Computed values

According to PET-OMat-S (machine-learned potential), MoHfLi2O6 (R3, no. 146) has a V/N of 11.6 Å³/atom.
In the lab, unstrained BPS4 (alloy, Ibam) shows a band gap of 3.3 eV (UV-vis-NIR spectroscopy). At the PBEsol+D3 level, BPS4 (I222, no. 23) (biaxially strained by +3.6% in the (001) plane, cell otherwise fixed) shows a calculated band gap E_g of 1.68 eV.
According to r²SCAN+D3(BJ), MgGeAs2 (I-42d, no. 122) (at the lattice parameters of MgSiAs2) has a hole effective mass m_h* harmonically averaged over directions of 0.214 m_0, a VRH shear modulus G of 27.68 GPa, a Young's modulus (Voigt–Reuss–Hill average) of 74.21 GPa, a c11 of 115.0 GPa and a c12 of 61.40 GPa.
According to PBE+D4, GaBNP (P-6m2, no. 187) (-1.2% biaxial strain parallel to (0001)) has an E_strained − E_unstrained of 7.867 meV/atom and a mean biaxial stress (tension positive) of -7.513 GPa.
At the r²SCAN+rVV10 level, GePb2C3 (P3m1) shows a density of electronic states g(E) within roughly 0.2 eV on either side of the Fermi level of 0.276 states/eV per atom.
According to PBE, B2 AlTi has a V/N of 16.2 Å³/atom.
According to PBE, GaAlS3 (C2/m) has a mean distance between the S site and its first-shell neighbors of 2.387 Å.
At the GFN1-xTB (tight binding) level, ReNb3S4Se4 (P3m1) shows a density of electronic states g(E) within roughly 0.4 eV on either side of the Fermi level of 0.951 states/eV per atom.
At the PBE level, ReCoSr2O6 (I4/m, no. 87) (remark: not the ground state) shows a largest atomic spin magnetic moment of 2.354 μ_B.
According to PBE, SnPbSc2O6 (P4/mmm, no. 123) has a formation enthalpy of -1.92 eV/atom.
According to GFN1-xTB (tight binding), Al4PAs2Sb (Cm, no. 8) (remark: without LO-TO splitting) has an ω_max(Γ) of 416 cm^-1.
According to MACE-MPA-0 (machine-learned potential), Al3PAs2 (P3m1, no. 156) has a formation enthalpy of -0.52 eV/atom.
At the BLYP level, Al3Ga2Sb2As3 (Cm, no. 8) shows a calculated band gap E_g of 0.30 eV.
At the LDA level, CaAgAs (P63/mmc) shows a formation enthalpy of -0.82 eV/atom.
At the GLLB-SC level, HfZrSn2S8 (P3m1) shows an electron effective mass m* of 0.65 m_0.
At the LDA level, Sr2MgBiO6 (Fm-3m) shows a formation enthalpy of -2.32 eV/atom.